Al2 Co2 Ti3 (C2/m), -0.75% biaxial strain in the (001) plane; MACE-MPA-0 (machine-learned potential); strain energy Es 0.893 meV/atom; mean in-plane stress (negative in compression) -1.326 GPa
orthorhombic perovskite BaTiO3, +1.5% biaxial strain in the (010) plane, other dimensions held; DFT (PBEsol); computed smallest direct gap 2.491 eV; vs expt.: unstrained BaTiO3 (tetragonal, P4mm): smallest direct gap 3.13 eV (single crystal, 298 K, from k^2 extrapolation, optical absorption edge)
HfSnGeSiO8 (Pmmm); DFT (PBEsol); formation energy from the elements -2.26 eV per atom
ordered In0.25Sc0.75N (Cmmm); DFT (PBE); Debye temperature from elastic constants 703.0 K
Al1 Ga3 N2 P2 (Cm), -0.8% uniaxial strain along [010]; PET-OMat-S (machine-learned potential); volume 15.6 Å³/atom
Al1 Sb1; GW (G0W0@LDA); computed smallest direct gap 2.002 eV; vs expt.: smallest direct gap 2.3 eV (zincblende, 295 K, critical point E0, electroreflectance)
moganite (SiO2), +2% uniaxial strain along [001]; DFT (r2SCAN); maximum first-shell Si–neighbour separation r_max 1.623 Å; average Poisson strain -0.176 %
ordered Ga0.625Al0.375Se (P3m1); DFT (r2SCAN); CBM effective mass 0.53 m_0
Co6 Ge6 Hf1 (P6/mmm); DFT (PBE); formation energy from the elements -0.30 eV per atom
Ge1 O6 Si2 (C222), +2% biaxial strain in the (100) plane; rigid-ion Morse (force field); volume 15.2 Å³/atom
Fe1 Li2 O3 (C2/m); DFT (PBEsol); density of states within about 0.4 eV of the Fermi energy 0.417 states/eV per atom; max. atomic spin moment ms 1.681 Bohr magnetons
Ba1 Ca1 O6 Zr2 (P4/mmm), at 2 GPa; DFT (PBE); relative volume change -1.270 %
I2 K1 Tl1 (P-3m1); DFT (PBEsol) (remark: without LO-TO splitting); highest Γ-point phonon frequency 114 cm^-1
ZrSi (Cmmm); rSCAN; density of states within about 0.2 eV of the Fermi energy 0.413 states/eV per atom
Mo2 N3 W1 (P63/mmc); WC; density of states within about 0.4 eV of the Fermi energy 0.454 states/eV per atom
ordered Hf0.5Zr0.5Se2 (Cmmm), at 4 GPa; DFT (PBE); density of states within about 0.2 eV of the Fermi energy 0.081 states/eV per atom
Ge1 Pb2 (I-4m2); DFT (PBE); single-crystal elastic constant C33 38.90 GPa; single-crystal elastic constant C44 15.85 GPa
ordered Ga0.25Al0.75N (P3m1), -1.5% biaxial strain in the (0001) plane; DFT (PBEsol); length of lattice vector a 3.083 Å; unit-cell edge length c 10.16 Å; density 4.103 g/cm³; ⟨dNN⟩ 1.887 Å; d_min(N–first shell) 1.880 Å; maximum first-shell N–neighbour separation r_max 1.957 Å
ordered Mg0.375Zn0.625O (Cm), -2.25% biaxial strain in the (100) plane, other dimensions held; rigid-ion Morse (force field); strain energy Es 12.94 meV/atom; mean in-plane stress (negative in compression) -8.231 GPa
Ge1 Se1, 2D sheet; DFT (PBE); electron affinity χ 4.65 eV
wurtzite InAs (P63mc); r2SCAN+D3(BJ); computed Eg 0.21 eV; vs expt.: InAs (wurtzite, P63mc): band gap 0.44 eV (nanostructure, 300 K, polarized photocurrent spectroscopy)
Ba2 I6 Na1 Tl1 (P4/mmm); PET-MAD-S 1.6 (machine-learned potential); lowest q = 0 optical phonon frequency ν_opt (minus sign if imaginary) -80.93 cm^-1
N1 Ru1 Zr1 (Pmn21); MACE-MPA-0 (machine-learned potential) (remark: without LO-TO splitting); highest Γ-point phonon frequency 349 cm^-1
Cu5 Mg1 O6 (P3m1); BLYP (remark: doubtful: it includes the strain energy of another functional's geometry); formation energy from the elements -0.91 eV per atom